{"compound": "zinc metavanadate", "space_group": "C2, No. 5", "system": "+3.6% shear strain between [010] and [001]", "method": "N12-SX", "calculated VBM–CBM gap [eV]": 4.1, "experiment": "unstrained ZnV2O6 (C2/m): band gap = 2.09 eV (powder, diffuse reflectance)"}
{"compound": "InAl4AsSb4", "space_group": "R3m, No. 160", "system": "on the lattice of InGa4AsSb4", "method": "HSE06", "calculated VBM–CBM gap [eV]": 0.6}
{"compound": "Ge13C", "space_group": "I-4m2, No. 119", "system": "-1% biaxial strain in the (001) plane", "method": "AM05", "calculated VBM–CBM gap [eV]": 0.0}
{"compound": "MoCo3", "space_group": "Pm-3m, No. 221", "method": "r2SCAN+rVV10", "calculated VBM–CBM gap [eV]": 0.0}
{"compound": "KGaSe2", "space_group": "C2/c, No. 15", "system": "+2.4% biaxial strain in the (001) plane", "method": "r2SCANh", "calculated VBM–CBM gap [eV]": 3.5}
{"compound": "silver tetraiodocadmate", "space_group": "I-42m, No. 121", "system": "+2.4% biaxial strain in the (100) plane, other dimensions held", "method": "HSE06", "calculated VBM–CBM gap [eV]": 3.0}
{"compound": "Sc2GaSi2", "space_group": "P4/mbm, No. 127", "method": "PBEsol", "calculated VBM–CBM gap [eV]": 0.0}
{"compound": "Sc2AuZnSi2", "space_group": "P-6m2", "system": "on the lattice of La2AuZnSi2", "method": "HSE06", "calculated VBM–CBM gap [eV]": 0.0}
{"compound": "TiAl3-type VPd3", "system": "+2% biaxial strain in the (001) plane", "method": "r2SCAN", "calculated VBM–CBM gap [eV]": 0.0}
{"compound": "BaAl2SnO6", "space_group": "R-3", "method": "r2SCAN", "calculated VBM–CBM gap [eV]": 4.2}
{"compound": "Ti4CoPd", "space_group": "P4/mmm, No. 123", "method": "PBEsol", "calculated VBM–CBM gap [eV]": 0.0}
{"compound": "TiNbMoCo", "space_group": "F-43m, No. 216", "method": "HSE06", "calculated VBM–CBM gap [eV]": 0.0}
{"compound": "NbNi2", "space_group": "Immm", "system": "on the lattice of NbPt2", "method": "LDA", "calculated VBM–CBM gap [eV]": 0.0}
{"compound": "Ge3C", "space_group": "R3m", "system": "-1.5% uniaxial strain along [11-20]", "method": "HSE06", "calculated VBM–CBM gap [eV]": 0.0}
{"compound": "YLu2TaO7", "space_group": "Cmcm", "method": "PBEsol", "calculated VBM–CBM gap [eV]": 3.2}
{"compound": "NiAu4Ag", "space_group": "P4/mmm, No. 123", "system": "+4.5% shear strain between [100] and [001]", "method": "HSE06", "calculated VBM–CBM gap [eV]": 0.0}
{"compound": "NBrCl", "space_group": "P-1", "method": "evGW@r2SCAN", "calculated VBM–CBM gap [eV]": 5.5}
{"compound": "In2Al3As3P2", "space_group": "Imm2, No. 44", "system": "at 6 GPa", "method": "HSE06", "calculated VBM–CBM gap [eV]": 1.8}
{"compound": "In6PAs3Sb2", "space_group": "P-4m2, No. 115", "method": "MN15", "calculated VBM–CBM gap [eV]": 0.6}
{"compound": "Na2CsNbO4", "space_group": "I-42m, No. 121", "system": "-3% biaxial strain in the (001) plane", "method": "HSE06", "calculated VBM–CBM gap [eV]": 5.4}
{"compound": "half-Heusler ScPdSb", "space_group": "F-43m", "system": "+0.5% biaxial strain in the (001) plane", "method": "PBEsol", "calculated VBM–CBM gap [eV]": 0.3, "experiment": "unstrained ScPdSb (F-43m): band gap = 0.23 eV"}
{"compound": "MgNi3B", "space_group": "Pm-3m, No. 221", "method": "PBEsol+DMFT", "calculated VBM–CBM gap [eV]": 0.0}
{"compound": "SrO2", "space_group": "C2/c", "system": "at 7.5 GPa", "method": "DD-RSH-CAM", "calculated VBM–CBM gap [eV]": 6.6}
{"compound": "AuPS2", "space_group": "Pm", "method": "rev-vdW-DF2", "calculated VBM–CBM gap [eV]": 0.4}